Calculated properties

AgGaTe2 in I-42d, Al substituting for Ga, 1 in 8 | DFT-r2SCAN | cell length a: 6.365 Å | unit-cell parameter c: 12.11 Å | average of the 4 shortest interatomic distances from the doping site: 2.635 Å | volume change per atom: 0.039 %
tetragonal Al₈Ni₄Co₃Rh in P4/mmm | DFT (LDA) | cell length a: 2.844 Å | unit-cell parameter c: 22.56 Å
rhombohedral ordered Mg₀.₅Zn₀.₅O in R3m, Li incorporated on the Mg sublattice, biaxially strained by +0.8% in the (0001) plane ({111} in cubic notation), 25% replaced by lithium | DFT-PBE | cell length a: 3.297 Å | unit-cell parameter c: 15.74 Å | average of the 4 shortest interatomic distances from the doping site: 2.031 Å | volume change per atom: -0.528 %
monoclinic Zn₂MgO₃ in Cm, Cu incorporated on the Zn sublattice (site 2 of 4), 1 in every 12 substituted | DFT-PBEsol | cell length a: 11.76 Å | b-axis length: 3.254 Å | unit-cell parameter c: 7.654 Å | average of the 4 shortest interatomic distances from the doping site: 1.982 Å | volume change per atom: -0.116 %
rhombohedral ordered Sn₀.₁₂₅Si₀.₈₇₅C in R3m | DFT-PBE | cell length a: 3.159 Å | unit-cell parameter c: 62.16 Å
trigonal Al₃Ga₂InSb₆ in P3m1, Cd incorporated on the Ga sublattice (site 2 of 2), 1 in every 6 substituted | DFT-PBE | cell length a: 4.459 Å | unit-cell parameter c: 21.84 Å | average of the 4 shortest interatomic distances from the doping site: 2.813 Å | volume change per atom: 0.426 %
alpha-ScHO₂ | DFT-PBE | cell length a: 10.36 Å | b-axis length: 3.233 Å | unit-cell parameter c: 4.807 Å
trigonal NiCuTe₂ in P3̄m1 | DFT-PBE | cell length a: 4.137 Å | unit-cell parameter c: 5.325 Å | ρ: 7.943 g/cm³ | average nearest-neighbor distance: 2.680 Å | minimum interatomic distance: 2.662 Å
ScAlO3 in R3, Ti substituting for Sc (site 2 of 2), 1 in 8 | DFT-PBEsol | cell length a: 5.136 Å | unit-cell parameter c: 13.54 Å | average of the 6 shortest interatomic distances from the doping site: 2.061 Å | volume change per atom: -0.162 %
PtAg in P-6m2 | DFT-PBE | cell length a: 2.810 Å | unit-cell parameter c: 4.814 Å | ρ: 15.28 g/cm³ | average nearest-neighbor distance: 2.810 Å | minimum interatomic distance: 2.810 Å
tetragonal WCaBa₂O₆ in I4/m | DFT (LDA) | cell length a: 5.830 Å | unit-cell parameter c: 8.359 Å; vs experimental value: a = 5.937, c = 8.402 Å (diffraction)
triclinic AlIn₆As₇ in P1 | DFT-r2SCAN | cell length a: 4.278 Å | b-axis length: 9.548 Å | unit-cell parameter c: 10.46 Å
orthorhombic MoW₂Si₆ in C222 | DFT-PBE | cell length a: 4.613 Å | b-axis length: 7.997 Å | unit-cell parameter c: 6.633 Å | ρ: 8.580 g/cm³ | average nearest-neighbor distance: 2.572 Å | minimum interatomic distance: 2.566 Å
monoclinic VHf₂Se₆ in C2/m | PBE+D3(BJ) | cell length a: 13.53 Å | b-axis length: 3.597 Å | unit-cell parameter c: 8.627 Å | ρ: 7.274 g/cm³ | average nearest-neighbor distance: 2.583 Å | β (conventional cell): 106.5 deg
Ge2SSe in Pmc21 | rev-vdW-DF2 | cell length a: 3.787 Å | b-axis length: 4.356 Å | unit-cell parameter c: 10.82 Å | ρ: 4.769 g/cm³ | average nearest-neighbor distance: 2.486 Å | average interlayer spacing: 5.410 Å
orthorhombic Al₅Cu₃ in Pmm2, Ga incorporated on the Al sublattice (site 3 of 4), 5% Ga doping | DFT-PBE | cell length a: 3.824 Å | b-axis length: 5.593 Å | unit-cell parameter c: 5.409 Å | average of the 12 shortest interatomic distances from the doping site: 2.752 Å | volume change per atom: 0.138 %
Al₄ZnPt, slab cut parallel to the (100) plane, thickness ≈ 9 Å | DFT (LDA) | cell length a: 4.967 Å | b-axis length: 6.126 Å | average nearest-neighbor distance: 2.504 Å | thickness d from the bottommost to the topmost atom: 7.494 Å
trigonal In₆PAs₅ in P3m1, Se incorporated on the As sublattice (site 2 of 5), 1 in every 20 substituted | DFT-r2SCAN | cell length a: 4.311 Å | unit-cell parameter c: 21.08 Å | average of the 4 shortest interatomic distances from the doping site: 2.756 Å | volume change per atom: 0.925 %
trigonal GaBSb₂ in P3m1 | DFT-PBEsol | cell length a: 3.970 Å | unit-cell parameter c: 6.703 Å | ρ: 5.882 g/cm³ | average nearest-neighbor distance: 2.380 Å | minimum interatomic distance: 2.293 Å
trigonal V₂Mo₂S₅Se₃ in P3m1, As incorporated on the Se sublattice (site 2 of 3), 11.1% As doping | PBE+D3(BJ) | cell length a: 3.201 Å | unit-cell parameter c: 23.90 Å | average of the 3 shortest interatomic distances from the doping site: 2.545 Å | volume change per atom: -0.981 %
trigonal MoSTe in P3m1 | rev-vdW-DF2 | cell length a: 3.349 Å | unit-cell parameter c: 26.41 Å
naumannite (Ag₂Se) | DFT-PBEsol | cell length a: 4.504 Å | b-axis length: 6.917 Å | unit-cell parameter c: 7.338 Å | ρ: 8.563 g/cm³ | average nearest-neighbor distance: 2.618 Å | minimum interatomic distance: 2.610 Å; vs experimental value: a = 4.35, b = 7.075, c = 7.769 Å (powder X-ray diffraction, on the paper's own axes), density 8.216 g/cm³ (288 K)
rhombohedral ordered Sc₀.₅Al₀.₅N in R3̄m, Si incorporated on the N sublattice, 7.14% Si doping | DFT-PBE | cell length a: 3.149 Å | unit-cell parameter c: 14.96 Å | average of the 6 shortest interatomic distances from the doping site: 2.463 Å | volume change per atom: 7.078 %
orthorhombic ScB₃N₄ in Imm2 | PBE+D3(BJ) | cell length a: 2.638 Å | b-axis length: 25.79 Å | unit-cell parameter c: 4.380 Å
CoAl3 in Pm-3m | DFT-PBEsol | cell length a: 3.763 Å
GaAl2P3 in P1, Ge substituting for Al (site 2 of 4), 1 in 8 | DFT-PBE | cell length a: 3.904 Å | b-axis length: 6.388 Å | unit-cell parameter c: 10.28 Å | average of the 4 shortest interatomic distances from the doping site: 2.436 Å | volume change per atom: 0.527 %
tetragonal ScNi in P4/mmm, Pt incorporated on the Ni sublattice, 6.25% Pt-doped, under +3% (001) epitaxial strain | DFT-PBEsol | cell length a: 3.218 Å | unit-cell parameter c: 3.046 Å | average of the 14 shortest interatomic distances from the doping site: 2.941 Å | volume change per atom: 0.566 %
wurtzite AgBr in P63mc | DFT-PBEsol | cell length a: 4.357 Å | unit-cell parameter c: 7.031 Å | ρ: 5.394 g/cm³ | average nearest-neighbor distance: 2.655 Å | minimum interatomic distance: 2.655 Å; vs experimental value: AgBr (cubic, Fm-3m): density 6473 kg/m³, or 6.473 g/cm³ (293 K)
monoclinic SnGa₄O₈ in C2/m | DFT-PBEsol | cell length a: 12.16 Å | b-axis length: 3.104 Å | unit-cell parameter c: 9.607 Å | β (conventional cell): 123.3 deg
tetragonal Al₄Cu in I4/m | DFT-PBEsol | cell length a: 6.194 Å | unit-cell parameter c: 3.943 Å | ρ: 3.765 g/cm³ | average nearest-neighbor distance: 2.732 Å | minimum interatomic distance: 2.728 Å
hexagonal LiCNS in P6₃mc | DFT-PBEsol | cell length a: 4.164 Å | unit-cell parameter c: 10.80 Å
rhombohedral AlYO₃ in R32 | DFT-PBEsol | cell length a: 5.335 Å | unit-cell parameter c: 13.77 Å